formula & space group & system & theory & result & experiment \\
\hline
niobium arsenide & I4$_{1}$md & on the lattice of NbP & r²SCAN & Hill shear modulus 112.9 GPa; Hill-averaged Young's modulus 295.1 GPa; elastic stiffness constant C$_{11}$ 399.5 GPa; elastic stiffness constant C$_{12}$ 226.2 GPa; elastic stiffness constant C$_{13}$ 189.3 GPa; elastic stiffness constant C$_{33}$ 313.8 GPa & - \\
barium zirconium sulfide & Pnma & on the lattice of BaZrSe3 & PET-OMAD-S (machine-learned potential) & Hill shear modulus 20.66 GPa; Hill-averaged Young's modulus 50.50 GPa; isotropic Poisson ratio (VRH) 0.222; v$_{L}$ (polycrystal) 3.776 km s⁻¹; transverse elastic wave velocity in the polycrystal 2.257 km s⁻¹; Debye temperature Θ$_{D}$ from the average sound velocity 249.2 K & unstrained BaZrS3 (Pnma): Young's modulus = 84.2 GPa (single crystal, nanoindentation) \\
zinc blende Si$_{0.5}$Sn$_{0.5}$ & - & - & GGA-PBEsol & Hill shear modulus 38.29 GPa; Hill-averaged Young's modulus 95.11 GPa; relative energy vs. the P3m1 polymorph 0.47 meV/atom; isotropic Poisson ratio (VRH) 0.242; Vickers hardness (empirical model) 5.782 GPa & - \\
ZnSnO3 & R32 & - & SevenNet-l3i5 (machine-learned potential) & Hill shear modulus 48.57 GPa; Hill-averaged Young's modulus 131.6 GPa; elastic stiffness constant C$_{11}$ 241.8 GPa; elastic stiffness constant C$_{12}$ 136.7 GPa; elastic stiffness constant C$_{13}$ 95.24 GPa; elastic stiffness constant C$_{33}$ 227.7 GPa & - \\